Computed values

orthorhombic CsHo3Te5 (cesium holmium telluride) (space group Pnma) by r²SCAN+rVV10 -> electron occupation of the 5p subshell per cesium atom 6.0, VBM-referenced center of mass of the occupied Cs 5p partial DOS -8.72 eV, electron occupation of the 5d subshell per holmium atom 1.9, electron occupation of the 5s subshell per tellurium atom 1.7, VBM-referenced center of mass of the occupied Te 5s partial DOS -10.43 eV, electron occupation of the 5p subshell per tellurium atom 4.7
trigonal intermetallic LaMgCu2Ga2 (space group P-3m1) by r2SCAN meta-GGA -> La-site V_zz -3.59 ×10²¹ V/m², η_Q(La) 0.00, abs(C_Q) for La 17.9 MHz, max. NQR freq. (La) 3.83 MHz, Mg-site V_zz 0.17 ×10²¹ V/m², η_Q(Mg) 0.00
tetragonal intermetallic SrPt2Au4 (space group I4/mmm) by r2SCAN meta-GGA -> ε_2 at 0.5 eV excluding the intraband (Drude) term 28, ε_2 at 0.75 eV excluding the intraband (Drude) term 41, ε_2 at 1 eV excluding the intraband (Drude) term 39, ε_2 at 1.25 eV excluding the intraband (Drude) term 34, ε_2 at 1.5 eV excluding the intraband (Drude) term 22, ε_2 at 2 eV excluding the intraband (Drude) term 17
trigonal intermetallic Fe5Sn (space group P-3m1) by r2SCAN meta-GGA -> calculated band-gap energy 0.00 eV
tetragonal SmAuSb2 (samarium gold antimonide) (space group P4/nmm) by r²SCAN+rVV10 -> E_f -0.79 eV per atom
monoclinic Sc3Hf2TaN6 (scandium hafnium tantalum nitride) (space group C2/m) by r2SCAN meta-GGA -> PDOS(E_F) of scandium 3d orbitals per eV per atom of Sc 0.28, PDOS(E_F) of hafnium 5d orbitals per eV per atom of Hf 0.33, PDOS(E_F) of tantalum 5d orbitals per eV per atom of Ta 1.04, PDOS(E_F) of nitrogen 2p orbitals per eV per atom of N 0.10
tetragonal intermetallic Sr2MgAu4Ga3 (space group P-4m2) by r2SCAN meta-GGA -> PDOS(E_F) of strontium 4d orbitals per eV per atom of Sr 0.65, PDOS(E_F) of gold 5d orbitals per eV per atom of Au 0.11, PDOS(E_F) of gallium 4s orbitals per eV per atom of Ga 0.058, PDOS(E_F) of gallium 4p orbitals per eV per atom of Ga 0.80
monoclinic CoRuP4 (cobalt ruthenium phosphide) (space group P2/m) by r2SCAN meta-GGA -> rigidity modulus 141 GPa, Young's modulus E 338 GPa, Poisson ratio (ν) 0.20, theoretical density 5.71 g/cm3, bulk modulus 180 GPa, universal anisotropy index A^U 0.65
rhombohedral intermetallic Sr2Mg2Al15 (space group R-3m) by r2SCAN meta-GGA -> average QTAIM charge of Sr 1.30 e, average QTAIM charge of Mg 1.52 e, average QTAIM charge of Al -0.37 e
BaAu2SnBi (space group I-4m2) by r²SCAN+rVV10 -> rigidity modulus 16.0 GPa, Young's modulus E 44.3 GPa, Poisson ratio (ν) 0.39, theoretical density 10.4 g/cm3, bulk modulus 66.6 GPa, universal anisotropy index A^U 0.84
tetragonal YbMnO4 (ytterbium manganese oxide) (space group I4_1/amd) by r²SCAN+U -> Yb spin moment magnitude (with SOC) 0.73 Bohr magnetons, Mn spin moment magnitude (with SOC) 1.53 Bohr magnetons, net μ_spin (SOC) 1.13 μB per formula unit
hexagonal AgCuO2 (silver copper oxide) (space group P6_3/mmc) by r2SCAN meta-GGA -> mean atomic volume 11.7 Å^3/atom; vs lab value: AgCuO2 (R-3m): volume 12.39 Å³/atom (diffraction)